Calculated properties

[HISS+SOC] InGaAsSb (No. 99), +0.75% equibiaxial strain in (001): mean atomic volume = 26 Å^3/atom
[r2SCAN] Zn2GeO4 (No. 122): mean atomic volume = 12 Å^3/atom; vs experiment: Zn2GeO4 (R-3): volume 13.41 Å³/atom (diffraction)
[r2SCAN] MgAg2TiS4 (I-42m): formation energy from the elements = -1.0 eV atom⁻¹
[PBEsol] Cu2InGaTe4 (I-4), +2.25% biaxial strain in the (110) plane: lowest Γ-point phonon frequency excluding acoustic modes (imaginary reported as negative) = 53.71 cm⁻¹
[vdW-DF3-opt1] RhPtAs (No. 216) (remark: without LO-TO splitting): top zone-centre optical mode = 211 cm⁻¹
[PBEsol+SOC] MnPt (No. 51) (remark: not the ground state): near-Fermi-level density of states (DOS, window half-width ≈ 0.2 eV) = 0.570 states/eV per atom, largest local magnetic moment (spin contribution) = 3.749 μ_B, magnitude of the largest atomic orbital magnetic moment = 0.056 μ_B; vs experiment: MnPt (ordered): ordered moment 4.3 μB (for Mn, neutron diffraction)
[HSE06] Ni2AgCuIn2 (No. 156): compression modulus = 118 GPa
[HSE06] Lu2CuAl3 (No. 156): formation energy from the elements = -0.5 eV atom⁻¹
[GW (G0W0 from PBEsol)] GeO2 (No. 62): calculated band gap = 5.2 eV; vs experiment: GeO2 (rutile, P42/mnm): band gap 4.6 eV
[Stillinger-Weber (force field)] Cd4ZnTe5 (I-4m2): lowest Γ-point phonon frequency excluding acoustic modes (imaginary reported as negative) = 37.97 cm⁻¹
[LAK] YSbO3 (No. 160): formation energy from the elements = -2.7 eV atom⁻¹
[r2SCAN] Be3Zn3S5Se (No. 156), -2% equibiaxial strain in (0001): strain energy Es = 7.878 meV per atom, mean biaxial stress (tension positive) = -3.723 GPa
[r2SCAN+D3(BJ)] MgLa2N2 (I4/mmm): mean atomic volume = 19 Å^3/atom
[EAM (force field)] purple plague (AuAl2) (Fm-3m), -1.2% biaxial strain in the (001) plane: strain energy Es = -1.933 meV per atom, mean biaxial stress (tension positive) = 1.198 GPa
[PET-OMAD-S (machine-learned potential)] BeZn4S5 (No. 160): compression modulus = 79 GPa
[MEAM (force field)] MnFe3Co2Ni2 (No. 21): arithmetic mean of the Voigt and Reuss shear moduli = 66.12 GPa, VRH Young's modulus = 177.5 GPa, highest zone-center phonon frequency of the computed cell = 296.6 cm⁻¹, mixing enthalpy with respect to I-4m2 Mn2CoNi and I-4m2 Fe2CoNi = 0.515 meV per atom, Poisson's ratio (Voigt–Reuss–Hill average) = 0.343, polycrystalline P-wave velocity = 5.777 km s⁻¹
[r2SCAN] ZrN (No. 189), under biaxial strain of +2.4% in the (0001) plane, other dimensions fixed (remark: without LO-TO splitting): top zone-centre optical mode = 627 cm⁻¹
[HISS] Re3Si (No. 223) (remark: without LO-TO splitting): top zone-centre optical mode = 315 cm⁻¹
[TASK] SrGeSSe (P4/mmm): direction-averaged hole mass mh (harmonic mean) = 0.123 m_e
[r2SCAN] Hf3Bi (No. 223): mean atomic volume = 22 Å^3/atom
[optB88-vdW] Cr3PtN (Pm-3m) (remark: not the ground state; doubtful): near-Fermi-level density of states (DOS, window half-width ≈ 0.2 eV) = 1.516 states/eV per atom
[MACE-MPA-0 (machine-learned potential)] ZrGe (No. 63): energy per atom referenced to the Fm-3m structure = -77.65 meV per atom
[r2SCAN] TaPt (No. 129): ρ_calc = 18.64 g/cm³, mean nearest-neighbor separation = 2.694 angstrom, lattice parameter along the a axis = 3.348 angstrom, c lattice constant = 5.976 angstrom, ⟨d⟩ from the Pt site to its 14 NNs = 2.974 angstrom
[vdW-DF-C09] rock-salt AlN, -1.5% equibiaxial strain in (111): mean atomic volume = 8 Å^3/atom; vs experiment: unstrained AlN (P63mc): volume 10.43 Å³/atom (diffraction)